Simulation summary

| Compound | Symmetry | System | Method | Remark | Result | measured |
|---|---|---|---|---|---|---|
| WO3 | P4/nmm | +1.5% biaxial strain in the (001) plane, other dimensions held | GGA-PBEsol | - | lowest optical phonon at the zone centre (negative if imaginary) -230.5 cm⁻¹ | - |
| tetragonal Sr$_{2}$ZrSnO$_{6}$ | P4/mbm, No. 127 | - | RPBE | doubtful: it includes the strain energy of another functional's geometry | formation energy -2.66 eV/atom | - |
| rutile TiO2 | P42/mnm | -0.5% biaxial strain in the (001) plane | r²SCAN | - | energy relative to the unstrained cell 0.633 meV/atom; mean in-plane stress, positive in tension -1.956 GPa | - |
| trigonal Al$_{6}$PAs$_{2}$Sb$_{3}$ | P3m1, No. 156 | - | r²SCAN | - | calculated smallest direct gap 0.878 eV | - |
| tetragonal GeWO$_{5}$ | I4mm, No. 107 | at 4.5 GPa | GGA-PBEsol | - | lattice constant a 5.029 Å; lattice constant c 8.616 Å; density 5.128 g/cm³; mean distance to the nearest neighbour 1.786 Å; shortest distance from Ge to its first shell of neighbours 1.788 Å; longest distance from Ge to its first shell of neighbours 1.794 Å | - |
| trigonal MgCdSSe | P3m1, No. 156 | -2.4% biaxial strain in the (10-10) plane, other dimensions held | AM05 | - | calculated band gap 1.64 eV | - |
| AgInSe2 | P3m1 | - | r²SCAN | - | calculated band gap 0.00 eV | AgInSe2 (I-42d): band gap 1.18 eV |
| trigonal Ti$_{8}$Al$_{4}$CN$_{3}$ | P$\bar{3}$m1, No. 164 | -1% biaxial strain in the (0001) plane | r²SCAN | - | calculated band gap 0.00 eV | - |
| tetragonal Hf$_{3}$ZrO$_{8}$ | P$\bar{4}$m2, No. 115 | - | r²SCAN | - | mean electron effective mass 1.07 m_e | - |
| monoclinic InAlBN$_{3}$ | Cm, No. 8 | - | PET-OMAD-S+D3(BJ) (machine-learned potential) | - | bulk modulus 214 GPa | - |
| InTe | - | freestanding sheet | GGA-PBE | without LO-TO splitting | highest zone-center phonon frequency 195 cm-1 | - |
| delafossite CuInO$_{2}$ | R$\bar{3}$m, No. 166 | -1% biaxial strain in the (0001) plane | GGA-PBE | - | volume 13.9 Å³/atom | unstrained CuInO2 (R-3m): volume 13.60 Å³/atom (diffraction) |